Q: What does HSE give for ScSH [No. 187]?
A: The calculated bandgap is 1.71 eV.

Q: What does r2SCAN+D3(BJ) give for SnHfS4 [No. 164] (cell parameters taken from HfTiS4)?
A: The calculated bandgap is 1.08 eV.

Q: What does HSE give for HgPbK2Cl6 [No. 146]?
A: The calculated bandgap is 2.81 eV.

Q: What does GW (G0W0 from r2SCAN) give for In2ScYN4 [No. 166] (at 5 GPa)?
A: The calculated bandgap is 2.94 eV.

Q: What does HSE give for NbSi2C3 [I-4m2]?
A: The calculated bandgap is 0.00 eV.

Task: estimate the HSE result for SnAg5 [No. 189] (-2% biaxial strain parallel to (0001)).
Answer: calculated bandgap 0.00 eV

Task: estimate the HSE result for RuSrO4F [No. 12] (cell parameters taken from CaRuO4F) (remark: doubtful).
Answer: calculated bandgap 1.43 eV

Q: What does PBEsol0 give for antiperovskite Mg3NSb (cell parameters taken from Mg3NBi)?
A: The calculated bandgap is 1.97 eV.
Experiment gives Mg3NSb (Pm-3m) a smallest direct gap of 1.3 eV (film, 295 K, optical absorption onset).

Task: estimate the r²SCAN result for Sn4Ge7C [No. 156].
Answer: calculated bandgap 0.00 eV

Q: What does r2SCAN+D4+SOC give for Sb2Se2Te [No. 8]?
A: The calculated bandgap is 0.24 eV.

Task: estimate the HSE result for Ga2Al2NbZr [No. 44].
Answer: calculated bandgap 0.00 eV

Task: estimate the evGW0@PBEsol result for TiCdSeO6 [No. 149].
Answer: calculated bandgap 3.63 eV

Q: What does HSE06+D3(BJ) give for ordered TiS0.5Se0.5Te [No. 6]?
A: The calculated bandgap is 0.00 eV.

Q: What does HSE give for Ni2PtPdGeSi [No. 99] (-2.4% strain along the [110] axis, no transverse cell relaxation)?
A: The calculated bandgap is 0.00 eV.

Task: estimate the GGA-PBEsol result for Na3AsS4 [Pmn21].
Answer: calculated bandgap 2.17 eV

Task: estimate the HSE result for MgNaKTe2 [No. 119].
Answer: calculated bandgap 2.47 eV